First-principles data

With DFT-PBEsol, we obtain for Sr₂SeH₂ [I4/mmm] (remark: without LO-TO splitting) a maximum zone-center phonon frequency (no LO-TO splitting) of 930 cm⁻¹.

Calculations on orthorhombic SnAg₃ with HISS yield a volume per atom of 19.0 A^3/atom. Measurements on it find a volume of 18.49 Å³/atom (diffraction).

Calculations on Tl₂MgCaBrCl₅ [P1] with evGW@r2SCAN (remark: doubtful: the cells may differ in a second way, such as a distortion that only some of them made, so their differences needn't come from the stated change) yield a theoretical bandgap energy of 6.39 eV.

Calculations on Zn₃NiIr₂Ti₃ [P6̄2m] (with the lattice vectors of Ti₃Ir₂NiAl₃) with DFT-PBEsol yield a theoretical bandgap energy of 0.00 eV.

Calculations on BaMgSbH [P3m1] with DFT (LDA) yield a theoretical smallest direct gap of 2.023 eV.

Calculations on InBiO₃ [Cm] with hybrid DFT (HSE06) yield a ΔHf of -1.36 eV/atom.

With Hartree-Fock, we obtain for Al₃In₂PAs₄ [I4̄m2] (applied [001]–[100] shear of +3.6%) a theoretical bandgap energy of 7.02 eV.

Calculations on Ir2FeNi [I-4m2] with DFT (r2SCAN) yield a magnetic moment per atom of 1.00 μB/atom.

Calculations on NbSiAs [P4/nmm] (biaxially strained by -1% in the (110) plane) with SG4 yield a volume per atom of 15.5 A^3/atom. As measured, unstrained NbSiAs (P4/nmm) has a volume of 16.04 Å³/atom (diffraction).

Calculations on Zr3Ti3CuSe2 [P-62m] with rev-vdW-DF2 yield a volume per atom of 17.4 A^3/atom.

With ωB97X, we obtain for GaAl5Sb3As3 [P3m1] a theoretical smallest direct gap of 4.687 eV.

With PET-OMAD-S (machine-learned potential), we obtain for TlBa₂SbO₆ [I4/m] (at 4 gigapascals) a volume per atom of 14.4 A^3/atom.